We ran DFT-PBE on monoclinic In3V3N8 (Pm) and found that its calculated band gap is 1.30 eV.

When unstrained HfO2 (P21/c) is measured, the volume is 11.53 Å³/atom (diffraction). We ran DFT-r2SCAN on baddeleyite-type HfO2 (+2.4% (001) biaxial strain) and found that its cell volume per atom is 11.7 Å³/atom.